TbZrSb (I4/mmm): calculated and measured properties

Lattice constant c. Calculations give 16.51 Å with DFT (PBEsol). In the lab it is 16.38 Å (powder X-ray diffraction).

Lattice constant a. Calculations give 4.227 Å with DFT (PBEsol). Measurements give 4.251 Å (powder X-ray diffraction).